At the DFT (PBE) level, the (010) surface plane of orthorhombic ordered In$_{0.5}$Ga$_{0.5}$N (Pmc2$_1$) (5.8-Å-thick slab) shows a CBM depth below vacuum of 3.96 eV.
According to WC, the (10-10) surface plane of wurtzite indium antimonide (4.0-Å-thick slab) has a CBM depth below vacuum of 3.74 eV. As measured, InSb (F-43m) has an electron affinity of 4.59 eV.